DFT results

vdW-DF3-opt2 gives alpha-silver gallate a c33 of 416 GPa, a c44 of 15.5 GPa and a c66 of 75.4 GPa. HSE06+D3 predicts that UO2 (Fm-3m) has a calculated direct band gap of 2.39 eV. When it is measured, the band gap is 2.0 eV (fluorite). B3LYP gives green phase BaCuO₅Yb₂ a net spin moment of 0.11 Bohr magnetons per atom. DFT-r2SCAN predicts that B3 aluminium antimonide has a heat of formation of -0.28 eV/atom. Experiment gives it a formation enthalpy of -50.2 kJ/mol (zincblende, 300 K). PBE0 predicts that Heusler AlNi₂Ta has a heat of formation of -0.50 eV/atom. B3LYP predicts that cubic perovskite barium zirconium oxide (remark: without LO-TO splitting) has a maximum zone-center phonon frequency (no LO-TO splitting) of 480 cm^-1. When it is measured, the highest zone-centre phonon is 516 cm⁻¹ (cubic perovskite, single crystal, infrared reflectivity with Kramers-Kronig analysis). r2SCANh, Reuss's bound, as under hydrostatic pressure gives YBCO (Ba2YCu3O7) a K0 of 119 GPa. When it is measured, the bulk modulus is 106 GPa (powder, 0 K, ultrasonic pulse-echo). r2SCAN+D3 gives KV4O10 (Cmcm) a V/N of 13.0 A^3/atom. In experiments on it, the volume is 13.26 Å³/atom (diffraction). DFT (LDA) predicts that Au₂Ti (I4/mmm, No. 139) (remark: in its own antiferromagnetic order) has a net spin moment of 0.00 Bohr magnetons per atom. DFT-PBE gives zinc antimonate (P4₂/mnm, No. 136) a heat of formation of -1.36 eV/atom. BLYP predicts that magnesium monoxide (Fm-3m, No. 225) has a highest zone-centre mode frequency (LO/TO splitting included) of 675 cm^-1 and a Γ-point LO phonon wavenumber of 675 cm^-1. As measured, it has a zone-centre LO phonon of 718 cm⁻¹ (cubic, 298 K). revPBE gives akimotoite (magnesium metasilicate) (R-3, No. 148) a heat of formation of -2.51 eV/atom. Experiment gives it a formation enthalpy of -1486.6 kJ/mol (ilmenite, 298.15 K). DFT-r2SCAN gives Ag₂Gd (I4/mmm, No. 139) a cohesive energy of 3.50 eV/atom. DFT (LDA) gives rutile iron difluoride a calculated bandgap of 0.36 eV. HSEsol gives Heusler Ru2TiSn (Fm-3m) a V/N of 14.7 A^3/atom. revPBE+D3 gives beta-carborundum a c33 of 396 GPa, a c44 of 253 GPa and a c66 of 253 GPa. In experiments on SiC (F-43m), the C44 is 256 GPa (β, single crystal, 298 K).